DFT results

compound; symmetry; functional; remark; top optical phonon [cm-1]; measured
MgZnS2; Pna2_1, #33; r2SCANh; without LO-TO splitting; 365; -
BaPbSi2O6; P2_1, #4; DFT-r2SCAN; without LO-TO splitting; 1058; -
Bi2MoO6; Aea2; DFT-HSE06; without LO-TO splitting; 983; Bi2MoO6 (gamma, Pca21): highest zone-centre phonon = 853 cm⁻¹ (powder, Raman)
Zn2TeS; Cm, #8; HSEsol; without LO-TO splitting; 314; -